When rhombohedral BiCrF6 in R-3, No. 148 is calculated with hybrid DFT (HSE06), the largest atomic spin magnetic moment is 2.865 μB.
When hexagonal TiMnAs in P-62m, No. 189 (↑↑↓ spin order) is calculated with LDA+SOC, the largest atomic spin magnetic moment is 1.021 μB and the magnitude of the largest atomic orbital magnetic moment is 0.008 μB.
We ran HSE06+D3(BJ) on trigonal WV2S2Se4 in P3m1, No. 156 (+3% shear deformation between [11-20] and [1-100]) and found that its largest atomic spin magnetic moment is 1.242 μB.
When weberite-type Gd3NbO7 in C222_1, No. 20 (+4.5% shear deformation between [010] and [100]) is calculated with TM, the largest atomic spin magnetic moment is 6.749 μB.
We ran DFT (r2SCAN) on tetragonal Mg7MnO8 in P4/mmm, No. 123 and found that its largest atomic spin magnetic moment is 4.500 μB.
We ran DFT (PBEsol) on orthorhombic MoAg2 in Immm, No. 71 (remark: doubtful) and found that its largest atomic spin magnetic moment is 0.704 μB.
When trirutile nickel tantalate is calculated with rMGGAC, the largest atomic spin magnetic moment is 1.731 μB. In experiments on it, the ordered moment is 1.6 μB (for Ni, 1.5 K, neutron powder diffraction).
When monoclinic Na3Mn2BiO6 in C2, No. 5 ((001) plane strained biaxially by +0.75%) is calculated with EV93, the largest atomic spin magnetic moment is 3.588 μB.